Calculated properties

[MACE-MPA-0 (machine-learned potential)] bcc iron [Im-3m, no. 229]: volume = 11.9 Å³ per atom; vs observed: volume = 11.76 Å³/atom (298 K, diffraction)
[DFT (r2SCAN)] Co2FeVO6 [P-1, no. 2]: largest spin moment on one atom = 4.030 μB
[DFT-PBE] CdZn2Te3 [P3m1, no. 156]: electron effective mass = 0.07 electron masses
[DFT (LDA)] SbGa4AlN6 [P3m1, no. 156] (remark: doubtful): density of states within about 0.4 eV of the Fermi level = 0.223 states/eV per atom